DFT results

| Crystal | Symmetry | Case | Theory | Remark | Result | observed |
|---|---|---|---|---|---|---|
| CaLu2O4 | Pnma | - | r²SCAN | - | density 8.15 g/cm3; energy above the convex hull of competing phases 35 meV atom⁻¹; atomization energy per atom 6.76 eV atom⁻¹ | density = 8.09 g/cm³ (CaFe2O4 type, single crystal, X-ray diffraction) |
| HoRbBr$_{4}$ | C2/c | (010) surface plane | r2SCAN+rVV10 | - | E$_{surf}$ 0.16 J/m^2 | - |
| FeCuO$_{3}$ | R$\bar{3}$ | gap: HSE06, wavelength: 589, thickness: 200 | r2SCAN+U with independent particles and HSE06's gap | - | variation of the optical absorption onset with polarisation 0.03 eV; optical absorption coefficient α at 589 nm 26.77 per μm; maximum theoretical power conversion efficiency (PCE) of a solar absorber layer 200 nm thick 24.8 %; high-frequency dielectric constant ε$_{∞}$ in the independent-particle approximation 9.92 | - |
| MnNaCl$_{4}$ | P2/c | (11$\bar{1}$) surface plane | r2SCAN+rVV10 | - | E$_{surf}$ 0.19 J/m^2 | - |
| ZnSc$_{2}$Si$_{3}$ | Fmmm | - | r2SCAN, with independent particles | - | thin-film extinction coefficient (k) at λ = 193 nm 2.65; film refractive index at 193 nm 1.54 | - |
| AlFeNb$_{6}$ | Pm$\bar{3}$ | (210) surface plane | r²SCAN | - | E$_{surf}$ 2.38 J/m^2 | - |
| In$_{2}$Ag$_{2}$Te$_{3}$Se | C2 | - | r2SCAN+rVV10 | - | computed bandgap 0.47 eV | - |
| Zr$_{2}$YN$_{3}$ | Immm | - | r²SCAN | - | computed bandgap 0.00 eV | - |
| LuNaO$_{2}$ | R$\bar{3}$m | - | r²SCAN | - | E$_{f}$ -3.06 eV atom⁻¹ | - |
| BiNa$_{5}$O$_{5}$ | C2/m | - | r2SCAN, from the elastic constants | - | compressional wave speed in the polycrystal 5.30 km s⁻¹; polycrystalline shear wave velocity v$_{s}$ 3.11 km s⁻¹; Θ$_{D}$ (elastic) 425 K | - |
| Na4CuO3 | Cc | - | r2SCAN+U | - | Λ$_{50}$ (r2SCAN+U phonon BTE, 300 K) 1.6 nm; r2SCAN+U BTE 4ph share of heat-carrying phonon scattering at room temperature 25.7 % | - |
| Ti2ZnIn | P4/mmm | - | r²SCAN | - | net magnetization 0.00 μ_B/atom | - |
| gamma-indium sesquiselenide | - | - | r2SCAN+rVV10 | - | E$_{f}$ -0.67 eV atom⁻¹ | In2Se3 (phase not stated): formation enthalpy = -345.6 kJ/mol, or -0.7164 eV/atom (298 K) |
| ZnCdCa$_{14}$O$_{16}$ | P4/mmm | - | HSE | - | atomic volume 13.5 A^3/atom | - |
| niobium(II) sulfide (NbS) | P$\bar{6}$m2 | - | r²SCAN | - | transparency bandwidth above the lowest plasmon energy 0.00 eV; bandwidth of hyperbolic dispersion 0.00 eV; chroma C* 10; L* 69; a* (+ red, − green) -5; b* value -9 | - |
| Sn$_{2}$OF$_{5}$ | P$\bar{1}$ | spin polarisation off | r2SCAN+rVV10 | - | atomic volume 14.0 A^3/atom | Sn2OF5 (C2/m): volume = 14.19 Å³/atom (293 K, diffraction) |
| NiCs$_{2}$Cl$_{5}$ | P4/mmm | - | HSE | - | computed lowest direct bandgap 1.84 eV; computed band gap with SOC 1.80 eV | - |
| kesterite ZnCu$_{2}$SiTe$_{4}$ | - | - | AMSET without the carriers' screening of phonons (r2SCAN's bands fitted to HSE06's, with spin-orbit coupling) | - | relative contribution of polar optical phonons to electron scattering in the pure crystal at room temperature 85 %; ratio of the maximum n-type power factor along the best axis to the worst-axis power factor at the same carrier concentration (AMSET, 300 K) 1.4; maximum n-type power factor along the best axis at room temperature (AMSET) 15.7 μW/(cm K²); electrical conductivity σ calculated with AMSET for 10¹⁹ cm⁻³ electron doping at room temperature 321 S/cm; AMSET carrier mobility at an n-type doping level of 10¹⁹ cm⁻³ and T = 300 K 201 cm² V⁻¹ s⁻¹ | - |
| SnIrZr | P$\bar{6}$2m | - | Meep, on r2SCAN | - | wire grid polarizer contrast ratio at 248 nm 31.0 dB; TM transmittance of the wire-grid polarizer at 248 nm 49 % | - |
| Ga$_{2}$BiS$_{4}$ | P4/nnc | - | HSEsol | - | net magnetization 0.00 μ_B/atom | - |
| Cd$_{3}$Mg$_{2}$Se$_{5}$ | I$\bar{4}$m2 | - | Boltzmann equation in r2SCAN+rVV10 | - | off-diagonal fraction κ$_{OD}$/κ$_{L}$ at room temperature (BTE, r2SCAN) 2.23 %; ratio of the largest to the smallest principal lattice thermal conductivity at room temperature in r2SCAN with van der Waals interactions 1.36; lattice thermal conductivity along the least conductive direction at room temperature (dispersion-corrected r2SCAN) 3.85 W/(m·K); r2SCAN+vdW average phonon linewidth-to-frequency ratio at room temperature 1.5 %; lattice thermal conductivity (κ$_{xx}$ + κ$_{yy}$ + κ$_{zz}$)/3 at room temperature (r2SCAN, BTE) 4.77 W/(m·K) | - |
| Al$_{3}$Zr$_{3}$N | Fd$\bar{3}$m | temperature: 300, mass of: Zr, mass: 178.5 | Boltzmann equation in the hybrid HSE06, with Zr's mass set to 178.5 | without scattering by electrons; metallic, and in good metals electrons carry most of the heat; the lattice part leaves out scattering by electrons, so may be too high | HSE06 Boltzmann-transport mean phonon thermal conductivity at room temperature with mass substitution on one element 5.70 W/(m·K); lattice thermal conductivity along the most conductive direction at room temperature from the Boltzmann transport equation (HSE06, atomic mass of one element changed) 5.70 W/(m·K); HSE06 Boltzmann-transport lattice thermal conductivity κ$_{l}$ along the poorest-conducting direction at room temperature after mass substitution on one element 5.70 W/(m·K); κ$_{ph}$ along the most conductive direction divided by κ$_{ph}$ along the least conductive at room temperature (Peierls–Boltzmann equation, HSE06, one element's mass artificially changed) 1.00; average isotopically pure lattice thermal conductivity at room temperature (BTE, HSE06, atomic mass of one element changed) 5.97 W/(m·K); a-axis lattice thermal conductivity at room temperature (BTE, HSE06, atomic mass of one element modified) 5.70 W/(m·K) | - |
| 10H-ZnS | P63mc | - | r²SCAN | - | lattice thermal conductivity along the a axis at room temperature from the Boltzmann transport equation with r2SCAN 30.19 W/(m·K); r2SCAN lattice thermal conductivity κ$_{L}$ in the b direction at room temperature from the phonon Boltzmann equation 30.19 W/(m·K); κ$_{L}$ along c at room temperature (r2SCAN-BTE) 22.91 W/(m·K); Λ$_{50}$ at room temperature (phonon BTE, r2SCAN) 321.3 nm; isotopically pure average lattice thermal conductivity at room temperature (r2SCAN, BTE) 30.40 W/(m·K); four-phonon contribution to the total scattering rate of heat-carrying phonons at room temperature (BTE, r2SCAN) 17.7 % | ZnS (wurtzite, P63mc): thermal conductivity = 27 W/(m K) (in the basal plane); ZnS (zincblende, F-43m): thermal conductivity = 0.26 W/(cm K) (300 K) |
| Hf4NiP | P4/mcc | - | r²SCAN | - | spin polarization P of the electric current (P < 0 for minority spin) 0.00 %; ħω_p (minimum over directions) 2.58 eV; maximum plasma frequency over all directions 3.57 eV; electron mean free path–resistivity product λρ_0 18.1 10⁻¹⁶ Ω m²; minimum ρλ over the transport axes 13.3 10⁻¹⁶ Ω m²; product of bulk resistivity and mean free path along the least favourable axis 22.0 10⁻¹⁶ Ω m² | - |